At the an optimally tuned hybrid (PBE-based, with a spin-orbit correction) level, MgTe in P63/mmc shows a calculated direct–fundamental bandgap difference (optimally tuned hybrid functional) of 0.00 eV.
According to r²SCAN, BaMoS3 in C2/m has a V/N of 25.5 Å3/atom.
At the r2SCAN+rVV10 level, GeSb2Se6 in C2/m shows a magnetic moment of 0.00 μ_B/atom.
At the r²SCAN level, CuAl3O6 in P-1 shows a ΔHf of -2.55 eV atom⁻¹.
According to the RPA on the volume (on r2SCAN's orbitals), CoMnO3(OH) in Pmn21 has a RPA equilibrium volume of 7.90 Å3/atom.
According to r2SCAN+rVV10, Ag2ZnIn in Pmmn has a density ρ of 9.42 g/cm^3, an energy above the convex hull of competing phases of 31 meV per atom, a crystal binding energy relative to isolated atoms of 2.69 eV atom⁻¹ and an electronic density of states at the Fermi level N(EF) of 0.24 per eV per atom.
At the r2SCAN+U level, rhombohedral BiFeO3 in R3c shows a shear modulus G of 45 GPa and an E of 119 GPa.
According to r²SCAN, the (0001) surface of CrMoO3 in R3c has a surface energy σ of 1.58 J/m².
According to r²SCAN, half-Heusler MnNiSb in F-43m has a density ρ of 7.65 g/cm^3, a crystal binding energy relative to isolated atoms of 3.86 eV atom⁻¹ and an electronic density of states at the Fermi level N(EF) of 0.292 per eV per atom. In experiments on it, the density is 7530 kg/m³ (C1_b half-Heusler).
At the HSE06 level, MgScAlSiN4 in Pc shows a calculated band gap of 4.67 eV.
According to r²SCAN, AlMo2N5 in P3m1 has a magnetic moment of 0.00 μ_B/atom.
At the r²SCAN level, Zn4Ge5As6Po in F-43m shows a shear modulus G of 37 GPa and an E of 93 GPa.
At the r2SCAN+rVV10 level, MoSiO5 in Cc shows a calculated smallest direct band-gap energy Eg,dir of 3.16 eV.
At the HSE06 level, Fe2TiO5 in Cc shows a mean altermagnetic spin-splitting energy calculated with the HSE06 hybrid functional of 0.062 eV.
According to r2SCAN+rVV10, Ag2TiNbS4 in P3 has an energy above the convex hull of competing phases of 14 meV per atom and an electronic density of states at the Fermi level N(EF) of 0.22 per eV per atom.
At the r²SCAN level, RbNiO2 in I-42d shows a density ρ of 4.59 g/cm^3, an energy above the convex hull of competing phases of 80 meV per atom and a crystal binding energy relative to isolated atoms of 4.02 eV atom⁻¹.
At the r²SCAN level, Ir2SiO6 in P-421m shows a ΔHf of -1.55 eV atom⁻¹.
According to PBEsol, NiPd3Cu2 in P4/mmm has a ΔHf of -0.05 eV atom⁻¹.
According to r²SCAN, MgF2 in I-42d has a calculated smallest direct band-gap energy Eg,dir of 7.14 eV. Measurements on MgF2 (P42/mnm) find a band gap of 12.0 eV.
At the r²SCAN level, La2MoO6 in R-3 shows a V/N of 14.2 Å3/atom. As measured, La2MoO6 (I-42m) has a volume of 14.85 Å³/atom (diffraction).
At the r²SCAN level, CoPdP in Pnma shows a V/N of 12.2 Å3/atom.
According to r²SCAN, Ba2MgTe3 in Pnma has a ΔHf of -1.75 eV atom⁻¹.
At the r²SCAN level, Mn2Au3Si in P21/m shows a maximum magnetic moment on an individual atom of 4.31 μ_B, a magnetization of 0.00 T, a magnitude of the spin polarisation of the Fermi-level density of states of 0.00 % and an energy by which FM order is favored over the best competing order of -94 meV per magnetic atom.
According to r²SCAN, MnAlSi in Pnma has a calculated band gap of 0.82 eV.
At the r2SCAN+rVV10 level, ZnCrTiSe3S in Cm shows a density ρ of 5.10 g/cm^3, an energy above the convex hull of competing phases of 22 meV per atom and a crystal binding energy relative to isolated atoms of 4.17 eV atom⁻¹.
According to r²SCAN, Mn3Co4Pd in Amm2 has a bulk modulus B0 of 161 GPa.
At the r²SCAN level, MgCo2Ge2 in I4/mmm shows a magnetic moment of 0.00 μ_B/atom.
According to r2SCAN+U, KLaFe12O20 in F23 has a ΔHf of -1.74 eV atom⁻¹.
At the r2SCAN+rVV10 level, Sb4Se5S in P21/m shows a density ρ of 5.52 g/cm^3, an energy above the convex hull of competing phases of 0 meV per atom and a crystal binding energy relative to isolated atoms of 3.07 eV atom⁻¹.
According to G0W0 with spin-orbit coupling, SbO2 in C2 has a calculated band gap of 1.76 eV. In experiments on SbO2 (Pna21), the band gap is 3.26 eV (powder, UV-vis absorption at room temperature).
At the r²SCAN level, GaZrO4 in P-1 shows a V/N of 11.9 Å3/atom.
At the r2SCAN+rVV10 level, TiCoNi2Sb4 in P2/m shows a ΔHf of -0.24 eV atom⁻¹.